We ran HSE06+D3(BJ) on trigonal SnMo3S5Te3 in P3m1 (remark: doubtful) and found that its mean density of states in a window of roughly ±0.4 eV centred on EF is 0.150 states/eV per atom.

When monoclinic Ba2MgInAu4Zn4 in C2/m is calculated with vdW-DF-cx, the mean density of states in a window of roughly ±0.4 eV centred on EF is 0.438 states/eV per atom.

We ran BEEF-vdW on tetragonal Mo2RuIr5Al4 in I4/mmm (+1.6% uniaxial strain parallel to [100]) and found that its mean density of states in a window of roughly ±0.4 eV centred on EF is 0.327 states/eV per atom.

We ran TM on tetragonal Au2AgZn in P4/mmm and found that its mean density of states in a window of roughly ±0.4 eV centred on EF is 0.280 states/eV per atom.

Measurements on unstrained Mn3N2 (I4/mmm) find an ordered moment of 3.4 μB (for Mn, 11 K, neutron powder diffraction). When η-manganese(II) nitride in I4/mmm (-2.4% uniaxial deformation along [001], cell otherwise fixed) is calculated with LDA, the mean density of states in a window of roughly ±0.4 eV centred on EF is 0.473 states/eV per atom and the largest single-site spin moment (m_max) is 3.443 μB.

We ran HSE06 on CaYAu2Zn2 in C2/m and found that its mean density of states in a window of roughly ±0.4 eV centred on EF is 0.512 states/eV per atom.

When Ir6Cu3MgZn2 in Cmm2 is calculated with r2SCAN+rVV10+SOC, the mean density of states in a window of roughly ±0.4 eV centred on EF is 0.662 states/eV per atom.

We ran LDA on AlB2-type titanium diboride and found that its mean density of states in a window of roughly ±0.4 eV centred on EF is 0.128 states/eV per atom.

We ran LDA (VWN) on IrSn2 in Fm-3m and found that its mean density of states in a window of roughly ±0.4 eV centred on EF is 0.450 states/eV per atom.

We ran HSE06 on cubic Ti6Ga2BC in Fm-3m and found that its mean density of states in a window of roughly ±0.4 eV centred on EF is 0.444 states/eV per atom, its Voigt–Reuss–Hill shear modulus is 114.7 GPa, its Hill-averaged Young's modulus is 277.3 GPa, its highest zone-center phonon frequency of the computed cell is 741.9 cm⁻¹, its enthalpy of mixing ΔH_mix from the Pm-3m end members Ti3GaC and Ti3GaB is -5.300 meV per atom and its Poisson's ratio (Hill) is 0.209.

When PbTiS2Se2 in P3m1 (on the lattice of SnTiS2Se2) is calculated with r2SCAN-L, the mean density of states in a window of roughly ±0.4 eV centred on EF is 0.308 states/eV per atom.

When trigonal Mo3AlCN in P-3m1 (in the Ti3AlCN lattice) is calculated with HISS, the mean density of states in a window of roughly ±0.4 eV centred on EF is 0.564 states/eV per atom.

When W3PN2 in R32 is calculated with LDA, the mean density of states in a window of roughly ±0.4 eV centred on EF is 0.542 states/eV per atom.

We ran r2SCAN on tetragonal Sr2CuO2Se in P4/mmm and found that its mean density of states in a window of roughly ±0.4 eV centred on EF is 0.239 states/eV per atom and its highest zone-center phonon frequency of the computed cell is 535.4 cm⁻¹.

We ran SOGGA11 on LaLuAg2Cu2Zn6 in Imm2 (+0.8% biaxial strain in the (010) plane) and found that its mean density of states in a window of roughly ±0.4 eV centred on EF is 0.483 states/eV per atom.

When tetragonal Ga2SbBi in I-42d is calculated with PBEsol, the mean density of states in a window of roughly ±0.4 eV centred on EF is 0.073 states/eV per atom.

We ran HSE03 on NaCl-type molybdenum mononitride and found that its mean density of states in a window of roughly ±0.4 eV centred on EF is 0.701 states/eV per atom and its highest zone-center phonon frequency of the computed cell is 403.6 cm⁻¹.

We ran r2SCAN on Mo5WCo2 in P-4m2 and found that its mean density of states in a window of roughly ±0.4 eV centred on EF is 0.811 states/eV per atom, its spin polarization ratio near the Fermi energy is -19.97 %, its highest zone-center phonon frequency of the computed cell is 287.8 cm⁻¹, its largest single-site spin moment (m_max) is 1.683 μB and its enthalpy of mixing ΔH_mix from the Pm-3n end members Mo3Co and W3Co is -1.68 meV per atom.

We ran r2SCAN on Ca10MgCd in I4/mmm and found that its mean density of states in a window of roughly ±0.4 eV centred on EF is 0.944 states/eV per atom.

We ran optPBE-vdW on triclinic HfScAu8Zn2 in P-1 and found that its mean density of states in a window of roughly ±0.4 eV centred on EF is 0.360 states/eV per atom and its enthalpy of mixing ΔH_mix from the C2/m end members HfAu4Zn and ScAu4Zn is -3.026 meV per atom.

When orthorhombic La3Hf2ScGa6 in Cmmm is calculated with PBEsol (remark: doubtful: it relaxed to a cell whose proportions differ from the given one's by over 8%), the mean density of states in a window of roughly ±0.4 eV centred on EF is 0.736 states/eV per atom, the highest zone-center phonon frequency of the computed cell is 220.8 cm⁻¹ and the enthalpy of mixing ΔH_mix from the P4/mmm end members LaScGa2 and LaHfGa2 is 0.215 meV per atom.

When monoclinic Hf3MoSi2 in P2/m is calculated with MS0 (remark: doubtful: the average over energy may be far from the value at the Fermi level itself, and can even change the other way), the mean density of states in a window of roughly ±0.4 eV centred on EF is 0.546 states/eV per atom.

We ran LDA+SOC on monoclinic Pb2TeSe6 in C2/m (remark: doubtful) and found that its mean density of states in a window of roughly ±0.4 eV centred on EF is 0.315 states/eV per atom.

We ran PBEsol on orthorhombic Mg6La4CuAg in Fmm2 and found that its mean density of states in a window of roughly ±0.4 eV centred on EF is 0.840 states/eV per atom.